DFT results

AlGaO3 (R3c, #161); r²SCANh; calculated band gap 5.63 eV [measured: AlGaO3 (alloy, R-3c): band gap 6.45 eV (film, XPS energy-loss onset)]
ordered Sc0.25Al0.25Ga0.5N (R3m, #160), under biaxial strain of +0.8% in the (0001) plane; vdW-DF; energy relative to the unstrained cell 2.014 meV/atom; mean in-plane stress, positive in tension 3.793 GPa
PbSiF6 (R-3, #148), under biaxial strain of -1% in the (10-10) plane; SevenNet-0 (machine-learned potential); energy relative to the unstrained cell 0.366 meV/atom; mean in-plane stress, positive in tension -0.372 GPa
GaN (P6_3/mmc, #194); DFT-PBE (remark: doubtful: it includes the strain energy of another functional's geometry); energy relative to the wurtzite structure 607.9 meV/atom
TiSiO4 (P2, #3), +1.5% [001] uniaxial strain; hybrid DFT (HSE06); calculated smallest direct gap 5.771 eV
Cs5LiS3 (P-62m, #189), at p = 2 GPa; HSE06@PBE; calculated smallest direct gap 2.532 eV
CsCdP3O6 (R3, #146); MACE-MPA-0+D3(BJ) (machine-learned potential); volume 17.6 Å³ per atom
Pb2InTaO6 (P4/mmm, #123); DFT-PBE; calculated smallest direct gap 2.432 eV
InAlAsSb (R3m); vdW-DF-C09; volume 29.1 Å³ per atom
B2 NiMn; MACE-MPA-0 (machine-learned potential) (remark: without LO-TO splitting); top optical phonon 222 cm⁻¹
Tl2Te5 (I4/m), +1.6% biaxial strain in the (110) plane; DFT-PBEsol; volume 34.2 Å³ per atom
ZrTiSi4 (C2/m), +1.6% biaxial strain in the (100) plane; DFT-PBEsol; lattice constant a 13.81 Å; lattice constant b 3.662 Å; lattice constant c 7.331 Å; density 4.504 g/cm³; mean distance to the nearest neighbour 2.540 Å; shortest distance from Si to its first shell of neighbours 2.367 Å
ordered HfGe0.5Si0.5O4 (I-4, #82); LAK (remark: doubtful: it includes the strain energy of another functional's geometry); energy of formation -3.18 eV per atom
ordered Cd0.5Zn0.5Se0.5S0.5 (Pmm2, #25); Stillinger-Weber (force field); volume 23.8 Å³ per atom
VTiSi (F-43m, #216); DFT (r2SCAN) (remark: doubtful); volume 18.2 Å³ per atom
ScBN2 (Cm, #8), lattice fixed to that of AlBN2; DFT (LDA); density of states within about 0.4 eV of the Fermi level 0.200 states/eV per atom
tetragonal BaTiO3 (P4mm, #99); DFT (r2SCAN); volume 13.1 Å³ per atom [measured: volume 12.86 Å³/atom (diffraction)]
AlNbO4 (P-4m2, #115), lattice fixed to that of ScNbO4; DFT-PBE (remark: without LO-TO splitting); top optical phonon 611 cm⁻¹
Rb2AgPO4 (P2_1/m, #11), at p = 9 GPa; DFT (r2SCAN); calculated band gap 3.21 eV
NbMoSe4 (P-6m2, #187); rev-vdW-DF2; volume 21.2 Å³ per atom
AuCuSn2 (P-3m1, #164); optB88-vdW; elastic constant C13 53.66 GPa; elastic constant C33 136.2 GPa; elastic constant C44 35.91 GPa
Ta5NbC6 (Cmmm, #65); RPBE; density of states within about 0.4 eV of the Fermi level 0.310 states/eV per atom
Hf2NiCu (Amm2, #38), under biaxial strain of +1% in the (001) plane; DFT-PBE; volume 16.9 Å³ per atom
TaVNbCN2 (Amm2, #38), under biaxial strain of -1.5% in the (010) plane; DFT (r2SCAN); lattice constant a 5.564 Å; lattice constant b 9.121 Å; lattice constant c 5.039 Å; density 9.474 g/cm³; mean distance to the nearest neighbour 2.062 Å; shortest distance from Ta to its first shell of neighbours 2.134 Å
Ga3Al3P5As (P3m1), -0.5% biaxial strain in the (0001) plane; GFN1-xTB (tight binding); volume 21.8 Å³ per atom
Ti2CoAl (P4/mmm, #123); DFT-PBE; density of states within about 0.2 eV of the Fermi level 1.154 states/eV per atom; mean Fermi velocity 1.913 10⁵ m/s; spin polarisation near the Fermi level 10.10 %; largest spin moment on one atom 0.374 μB; Drude plasma energy (mean over directions) 3.499 eV; Drude plasma energy (in the basal plane) 3.433 eV
ordered Zr0.5Ti0.5O2 (I-4m2, #119); DFT-PBEsol; density 4.400 g/cm³; mean distance to the nearest neighbour 1.980 Å; lattice constant a 3.887 Å; lattice constant c 10.15 Å; mean distance from the Ti site to its 6 nearest neighbours 1.974 Å [measured: Zr0.5Ti0.5O2 (orthorhombic, Pbcn): density 5.15 g/cm³ (theoretical density from unit cell)]
CdHgS2 (R3m); GLLB-SC; mean electron mass 0.08 electron masses
NiAuSi4 (P4/mmm); DFT-PBEsol (remark: without LO-TO splitting); top optical phonon 350 cm⁻¹
YAl4BN6 (P3m1, #156), at p = 12 GPa; DFT (r2SCAN); mean electron mass 1.72 electron masses
ThPt2Si2 (I4/mmm, #139), under biaxial strain of -3.6% in the (100) plane; LAK; density of states within about 0.2 eV of the Fermi level 0.409 states/eV per atom
alpha-cristobalite GeO2 (P4_12_12, #92); PBE+D3; energy of formation -1.60 eV per atom [measured: GeO2 (phase not stated): formation enthalpy -128.6 kcal/mol, or -1.859 eV/atom (298 K)]